Calculated properties

According to GGA-PBEsol, TiFeNiZn in F-43m has a formation energy per atom of -0.31 eV per atom.

At the LDA level, CoPt2Pd2 in I4/mmm shows a magnetic moment of 0.59 μB/atom.

At the HSE12 level, CsY2TlTe4 in P-6m2 (-1.2% isotropic strain within the (0001) plane) shows a theoretical minimum direct energy gap of 2.706 eV.

At the LDA level, Sn2Ta2SSe7 in P3m1 (-0.8% isotropic strain within the (0001) plane) shows a density of states N(E) averaged over approximately EF ± 0.4 eV of 0.346 states/eV per atom.

According to HSE, AuAlS2 in I-42d has a wavenumber of the lowest-lying optical phonon at the Brillouin zone centre (negative if imaginary) of -31.11 1/cm.

According to HSE06+D3, SiCl4 in I-43m has a photon energy at which the absorption coefficient reaches 10 μm⁻¹ of 7.978 eV, an optical reflectivity at a wavelength of 589 nm of 4.294 %, a RI at 589 nm of 1.523, a k (589 nm) of 0.000, a RI at 193 nm of 1.706 and a k (193 nm) of 0.000.

According to r²SCAN+rVV10, V4N in Pm-3m has a density of states N(E) averaged over approximately EF ± 0.2 eV of 1.141 states/eV per atom.

At the r²SCAN-L level, Nb2BiS6 in C2/m (-0.5% isotropic strain within the (001) plane) shows a density of states N(E) averaged over approximately EF ± 0.2 eV of 0.152 states/eV per atom.

At the HSE level, Ti2Nb2MoNi in P4mm (-3% isotropic strain within the (110) plane) shows a density of states N(E) averaged over approximately EF ± 0.2 eV of 0.756 states/eV per atom.

According to PBEsol+DMFT, V2Cu3Pd3 in Fmmm has a largest lasting magnetic moment of any d shell in the paramagnetic regime of 2.728 Bohr magnetons and a maximum short-time (τ = 0) d-shell moment of 3.039 Bohr magnetons.

At the GGA-PBEsol level, CsNbCl6 in F-43m shows a Poisson's ratio (Hill) of 0.338, a polycrystalline longitudinal sound velocity of 1.767 km/s, a transverse sound velocity vt of the polycrystalline aggregate of 0.875 km/s and a Debye temperature from elastic wave velocities of 90.59 K.

According to r²SCAN, Hg2Be4Se3Te3 in P3m1 has a formation energy per atom of -0.41 eV per atom.

According to r²SCAN-L, BaTlO6I in P312 has a formation energy per atom of -1.22 eV per atom.

According to HSE, Y4Ti3O12 in R-3 has a theoretical minimum direct energy gap of 4.463 eV.

At the MACE-MPA-0 (machine-learned potential) level, CsErTe2 in R-3m (remark: without LO-TO splitting) shows a highest phonon wavenumber at q = 0 (without LO–TO splitting) of 129 1/cm.

According to GGA-PBEsol, C4H7I2NS2 in Cc has a formation energy per atom of -0.16 eV per atom.

According to PBE0, Al4GaAs5 in I-4 has a theoretical minimum direct energy gap of 3.174 eV.

According to HSE, alpha-NbO2 in I41/a (-1% biaxial strain in the (001) plane) has a volume per atom of 11.5 Å³ per atom. As measured, unstrained NbO2 (I41/a) has a volume of 11.69 Å³/atom (diffraction).

According to HSE, Ta2Co2Ag in P4/mbm has a formation energy per atom of 0.17 eV per atom.

At the HSE level, BaTl2Se2O8 in R-3m shows a formation energy per atom of -1.26 eV per atom.

At the rev-vdW-DF2 level, ordered In0.5Al0.5Cl3 in C2 (under uniaxial strain of +1% in the [100] direction) shows a median ħω of optical transitions of 8.880 eV, a strain energy per atom of 0.201 meV/atom and a uniaxial stress σ (positive in tension) of 0.433 GPa.

According to r²SCAN, SiCoGe in Pnma has a volume per atom of 14.0 Å³ per atom.

At the HSE level, YTaN2O in Pmc2_1 (under 10 GPa) shows a largest N–ligand distance in the first coordination shell of 2.004 Å and a (V − V0)/V0 of -8.221 %.

According to GGA-PBEsol, CuCNS in P63mc has a lattice constant a of 3.762 Å, a cell length c of 10.86 Å, a volumetric mass density of 3.033 g/cm³, a mean NN distance of 1.468 Å, a minimum first-shell distance around N of 1.175 Å and a largest N–ligand distance in the first coordination shell of 1.175 Å. Experimentally, it has a = 3.85, c = 10.938 Å. Experimentally, CuCNS (orthorhombic, Pbca) has a density of 2.98 g/cm³.

According to GGA-PBEsol, NbW2B6 in R-3m has a volume per atom of 8.8 Å³ per atom.

At the HSE03 level, CsKUBr6 in F-43m (+1% isotropic strain within the (111) plane) shows a magnetic moment of 0.22 μB/atom.

At the r²SCAN+D3(BJ) level, C4H11NO2Te in Pmn21 shows a formation energy per atom of -0.24 eV per atom.

According to r²SCAN, Si-III (+3.6% strain along the [001] axis, no transverse cell relaxation) has a strain energy per atom of 13.92 meV/atom and a uniaxial stress σ (positive in tension) of 6.637 GPa.

At the HSE03 level, LaTaN2O in Fmmm (+3% strain along the [100] axis, no transverse cell relaxation) shows a theoretical bandgap energy of 1.25 eV. Experimentally, unstrained LaTaN2O (monoclinic perovskite, C2/m) has a band gap of 1.95 eV (powder, UV-vis diffuse reflectance).

At the r²SCAN+D3(BJ) level, N in Immm shows a theoretical bandgap energy of 7.57 eV. As measured, N2 (Pa-3) has an optical gap of 8.5 eV (film, 6 K, VUV absorption).

According to BEEF-vdW, Lu3In5 in Cmmm has a theoretical bandgap energy of 0.00 eV.

At the vdW-DF2 level, YIrP in P-6m2 shows a density of states N(E) averaged over approximately EF ± 0.2 eV of 0.652 states/eV per atom, an avg. Fermi velocity vF of 4.638 10⁵ m/s, a polycrystalline shear modulus in the Voigt-Reuss-Hill approximation of 35.54 GPa, a VRH Young's modulus of 96.65 GPa, an elastic constant C11 of 200.2 GPa and an elastic constant C12 of 140.4 GPa.